[HSEsol] Pb2SSe in P4/mmm, No. 123: computed energy band gap = 0.69 eV; vs experimental value: PbS0.5Se0.5 (alloy, Fm-3m): band gap = 0.33 eV (300 K)
[DFT (PBE)] WCoSi in Pnma, on the lattice of WPdSi: computed energy band gap = 0.00 eV
[DFT (PBE)] AlIn2P3 in P-3m1, No. 164: computed energy band gap = 0.00 eV
[DFT (PBEsol)] Na2O4Os in P-62m, No. 189: computed energy band gap = 0.20 eV
[hybrid DFT (HSE06)] Cu2InAlO4 in P-3m1, -1.5% biaxial strain in the (10-10) plane: computed energy band gap = 2.28 eV
[HSE06@PBE] Pb2SSe5Sn4 in Cm, No. 8, -1.5% [001] uniaxial strain, lateral dimensions fixed (remark: doubtful: the step to a band edge, which was taken from another method's bands, may not hold here): computed energy band gap = 0.34 eV
[r2SCAN+SOC] HgPb3STe3 in Pmm2, No. 25 (remark: doubtful: the gap is so narrow that the bands may be crossed or inverted): computed energy band gap = 0.03 eV
[DFT (PBEsol)] CuGe2SrZn in I-4m2, No. 119, (001) biaxial strain, ε = +0.75%: computed energy band gap = 0.00 eV